We ran DFT (PBE) on CuZnS2 [P3m1, trigonal] (biaxially strained by +2% in the (0001) plane) and found that its density of states N(E) averaged over approximately E_F ± 0.4 eV is 0.522 states/eV per atom.

We ran DFT (PBEsol) on a (10-10) film of Ru (about 7 Å thick, with Ni for the outermost Ru) and found that its work function is 5.0 eV.

When SnGeO4 [Pc, monoclinic] is calculated with DFT (PBEsol), the theoretical energy gap is 2.6 eV.

We ran PBE+D3 on the (010) chalcostibite copper antimony disulphide surface [Pnma, orthorhombic] (thickness t = 3.8 Å) and found that its ionization energy is 4.9 eV. Experimentally, CuSbS2 (Pnma) has an ionisation energy of 4.98 eV (surface cleaned in vacuo, no thermal treatment, Sb- and S-rich surface, XPS).

We ran DFT (PBEsol) on the (0001) beta-trisilicon tetranitride surface [P6_3/m, hexagonal] (thickness t = 4.4 Å) and found that its electron affinity is 4.6 eV. Experiment gives Si3N4 (amorphous) an electron affinity of 2.1 eV.

We ran DFT (PBEsol) on a neutral vacancy on the titanium sublattice in TiTaWN3 [P3m1, trigonal] (calculated in a cell of 24 atoms) (remark: doubtful: the average over energy may be far from the value at the Fermi level itself, and can even change the other way) and found that its density of states N(E) averaged over approximately E_F ± 0.4 eV is 0.335 states/eV per atom.

When neutral antisite phosphorus on the gallium sublattice (site 2 of 3) in Ga6P3Sb2As [P1, triclinic] (supercell size: 48 atoms, reference: pure elements) is calculated with DFT (PBE) (remark: doubtful: it relaxed to a cell whose proportions differ from the given one's by over 8%), the E_f is 1.9 eV.

We ran SevenNet-0 (machine-learned potential) on yttrium monoaluminate (YAlO3) [R-3c, rhombohedral] and found that its volume per atom is 10 Å³/atom. Measurements on YAlO3 (P63/mmc) find a volume of 12.34 Å³/atom (diffraction).

We ran DFT (PBEsol) on a (010)-oriented surface of lead(II) sulfite (PbSO3) [P2_1/m, monoclinic] (thickness t = 10.6 Å) and found that its ionization energy is 6.1 eV.

We ran MACE-MPA-0 (machine-learned potential) on InBAs2 [P3m1, trigonal] and found that its volume per atom is 21 Å³/atom.

When Sn5S9Se [Cm, monoclinic] is calculated with DFT-LDA (remark: doubtful), the m_h* (harmonic average over directions) is 0.723 m0.

When lanthanum at the lutetium position in lutetium orthotantalate (LuTaO4) [P2/c, monoclinic] (site fraction 1/4) is calculated with DFT (PBEsol) (remark: doubtful: it includes the strain energy of another functional's geometry), the ΔE_sub is 0.1 eV.

We ran PBEsol+U on a neutral vacancy on the zinc sublattice (site 3 of 3) in MgZn3O4 [Pm, monoclinic] (calculated in a cell of 32 atoms) and found that its total magnetization of the cell is 2 μ_B and its largest atomic spin magnetic moment is 0.276 μ_B.

When a neutral P-on-In antisite in zinc-blende InP [F-43m] (32-atom cell, P-rich) is calculated with PBEsol+D3(BJ) (remark: doubtful: it includes the strain energy of another functional's geometry), the E_f is 2.0 eV.

When SiGe7 [Pmm2, orthorhombic] is calculated with DFT (PBE), the a-axis length is 4.059 angstrom, the lattice parameter b is 8.123 angstrom and the cell parameter along the c axis is 5.705 angstrom.

We ran rev-vdW-DF2 on a 2D form of CrPI [R3m, rhombohedral] (2 layers thick) and found that its density of states N(E) averaged over approximately E_F ± 0.2 eV is 0.613 states/eV per atom, its spin polarisation in the vicinity of the Fermi level is 98.91 % and its largest atomic spin magnetic moment is 2.380 μ_B.

When In2GaAlN4 [Pm, monoclinic] is calculated with HSE06 hybrid DFT, the theoretical energy gap is 1.6 eV.

We ran PET-MAD-S 1.6 (machine-learned potential) on the (110) diamond cubic elemental silicon surface (H-terminated 5.8 Å slab) and found that its surface energy referenced to the bulk and molecular H2 is 0.239 J m⁻².

When vanadium at the titanium position in pyrochlore lanthanum dititanate (site fraction 1/8) is calculated with r2SCAN meta-GGA, the a-axis length is 10.42 angstrom, the ⟨d⟩ from the doped site to its 6 NNs is 1.970 angstrom and the relative change in volume per atom is -0.312 %.

When a neutral vacancy on the germanium sublattice (site 1 of 2) in HfZrGe2O8 [I-4, tetragonal] (calculated in a cell of 24 atoms) is calculated with HSE06@PBE, the theoretical width of the largest electronic gap close to E_F is 3.360 eV, the theoretical energy gap between occupied and unoccupied states is 1.988 eV, the total magnetization of the cell is 4 μ_B and the largest atomic spin magnetic moment is 0.430 μ_B.

When In2ScGaAl4N8 [Cm, monoclinic] is calculated with DFT (PBE), the volume per atom is 13 Å³/atom.

We ran DFT (PBE) on magnesium at the indium position in InAl2GaO6 [R3, rhombohedral] (site fraction 1/4) and found that its a-axis length is 5.043 angstrom, its cell parameter along the c axis is 13.48 angstrom, its ⟨d⟩ from the doped site to its 6 NNs is 2.129 angstrom and its relative change in volume per atom is -1.101 %.

We ran r2SCAN+D3(BJ) on phosphorus at the selenium position (next to 2 Sn and 1 Ta) in TaSnS2Se2 [Pm, monoclinic] (site fraction 1/8) and found that its density of states N(E) averaged over approximately E_F ± 0.4 eV is 0.289 states/eV per atom.

We ran AM05 on a (010) film of TiSi2 (about 8 Å thick, with Ge for the outermost Si) and found that its work function is 4.5 eV.